{"compound": "InGa5P3As3", "space_group": "#156", "method": "HSE", "calculated widest gap near the Fermi level [eV]": 1.089, "calculated gap between filled and empty levels [eV]": 1.089}
{"compound": "Sr2SnO4", "space_group": "#138", "system": "Ru replacing Sn, 1 out of 4", "experiment": "undoped Sr2SnO4 (Cmce): optical gap = 4.6 eV (roughly, at an unstated temperature, by optical absorption)", "method": "HSE", "remark": "doubtful", "calculated widest gap near the Fermi level [eV]": 2.006}
{"compound": "VTaO4", "space_group": "I41md", "system": "neutral Ta vacancy, 36-atom cell", "method": "LC-ωPBE", "remark": "doubtful", "calculated widest gap near the Fermi level [eV]": 7.585}
{"compound": "pyrite-type FeF2", "system": "neutral F-site vacancy, 24 atoms/cell", "method": "r²SCAN", "remark": "doubtful: the result may have an error that comes from the set-up or the analysis", "calculated widest gap near the Fermi level [eV]": 0.559}
{"compound": "RbMg4Sb3", "space_group": "#123", "system": "neutral Rb interstitial, 32 atoms/cell", "method": "TASK", "calculated widest gap near the Fermi level [eV]": 1.829, "calculated gap between filled and empty levels [eV]": 0.000}
{"compound": "chalcopyrite CdSiAs2", "space_group": "#122", "system": "Ga replacing Cd, 1 out of 10", "experiment": "undoped CdSiAs2 (I-42d): band gap = 1.52 eV", "method": "HSE", "calculated widest gap near the Fermi level [eV]": 1.159, "calculated gap between filled and empty levels [eV]": 0.000}
{"compound": "Sr3Sc4O9", "space_group": "#146", "system": "Ca replacing Sc (site 2 of 4), 1 out of 8", "method": "HSE", "calculated widest gap near the Fermi level [eV]": 4.275, "calculated gap between filled and empty levels [eV]": 0.561, "net spin moment of the cell [μB]": 1, "largest spin moment on one atom [μB]": 0.286}
{"compound": "Sr2HFCl2", "space_group": "#115", "system": "S replacing Cl, 1 out of 16", "method": "HSE", "calculated widest gap near the Fermi level [eV]": 3.558, "calculated gap between filled and empty levels [eV]": 1.583, "net spin moment of the cell [μB]": 1}
{"compound": "Zn2V3O8", "space_group": "#12", "system": "Sb replacing vanadium (site 1 of 2), 1 out of 6", "method": "r²SCAN", "remark": "doubtful", "calculated widest gap near the Fermi level [eV]": 1.525}
{"compound": "Cs2NaVO4", "space_group": "#11", "system": "neutral Cs on the Na site, 32 atoms/cell", "method": "HSE", "calculated widest gap near the Fermi level [eV]": 5.550, "calculated gap between filled and empty levels [eV]": 5.550}
{"compound": "YSc3Al4N8", "space_group": "Cm", "system": "neutral Sc vacancy (site 2 of 3), 64-atom cell", "method": "HSE", "calculated widest gap near the Fermi level [eV]": 2.096, "calculated gap between filled and empty levels [eV]": 0.000}
{"compound": "chalcopyrite AgInTe2", "system": "Mo replacing Ag, 1 out of 8", "experiment": "undoped AgInTe2 (I-42d): band gap = 1.0 eV (approximate)", "method": "HSE", "calculated widest gap near the Fermi level [eV]": 0.410, "calculated gap between filled and empty levels [eV]": 0.000}
{"compound": "K2HgSnSe4", "space_group": "#121", "system": "Bi replacing Hg, 1 out of 4", "experiment": "undoped K2HgSnSe4 (tetragonal): band gap = 2.01 eV", "method": "HSE", "calculated widest gap near the Fermi level [eV]": 1.833}
{"compound": "GdWO4Cl", "space_group": "#12", "system": "Te replacing Cl, 1 out of 4", "method": "GGA-PBEsol", "calculated widest gap near the Fermi level [eV]": 1.134, "calculated gap between filled and empty levels [eV]": 0.559}
{"compound": "MgZn5SSe5", "space_group": "#8", "method": "r2SCAN+D3(BJ)", "calculated widest gap near the Fermi level [eV]": 2.100, "calculated gap between filled and empty levels [eV]": 2.100}
{"compound": "B-V2O5", "space_group": "#15", "system": "Rh replacing vanadium, 25% Rh-doped", "experiment": "undoped V2O5 (Pmmn): band gap = 2.24 eV (single crystal, semiconducting state)", "method": "r²SCAN", "calculated widest gap near the Fermi level [eV]": 1.093, "calculated gap between filled and empty levels [eV]": 0.000}
{"compound": "LiCO2", "space_group": "#14", "system": "B replacing C, 1 out of 8", "method": "vdW-DF-cx", "calculated widest gap near the Fermi level [eV]": 1.675, "calculated gap between filled and empty levels [eV]": 0.656}
{"compound": "ordered ZnS0.5Se0.5", "space_group": "#25", "method": "PBE0-1/3", "calculated widest gap near the Fermi level [eV]": 3.992, "calculated gap between filled and empty levels [eV]": 3.992}
{"compound": "InGaN2", "space_group": "Pm", "system": "Zn substituting for In (site 2 of 3), 1 in 6", "experiment": "In0.5Ga0.5N (alloy, wurtzite, P63mc): band gap = 1.75 eV (film, 295 K, optical absorption)", "method": "r²SCAN", "calculated widest gap near the Fermi level [eV]": 0.717, "calculated gap between filled and empty levels [eV]": 0.000}
{"compound": "BeZn3SeTe3", "space_group": "Cm", "system": "neutral Se-on-Te antisite (next to 4 Zn), 32-atom cell", "method": "DD-r2SCANH", "calculated widest gap near the Fermi level [eV]": 2.212, "calculated gap between filled and empty levels [eV]": 2.212}
{"compound": "ordered Cd0.25Zn0.75Te", "space_group": "#1", "system": "neutral Zn on the Cd site, 32 atoms/cell", "method": "HSE", "calculated widest gap near the Fermi level [eV]": 1.940, "calculated gap between filled and empty levels [eV]": 1.940}
{"compound": "LaScTl2Se4", "space_group": "P2/m", "method": "r²SCAN", "calculated widest gap near the Fermi level [eV]": 1.183, "calculated gap between filled and empty levels [eV]": 1.183}
{"compound": "BaSrCu", "space_group": "P1", "system": "Zn substituting for Cu (site 2 of 2), 1 in 12", "method": "r2SCANh", "remark": "doubtful", "calculated widest gap near the Fermi level [eV]": 0.431, "calculated gap between filled and empty levels [eV]": 0.431, "net spin moment of the cell [μB]": 3}
{"compound": "Rb2LaBiS4", "space_group": "P2/m", "system": "neutral S vacancy (next to 2 Bi and 1 La), 32-atom cell", "method": "HSE", "calculated widest gap near the Fermi level [eV]": 1.710, "calculated gap between filled and empty levels [eV]": 1.710}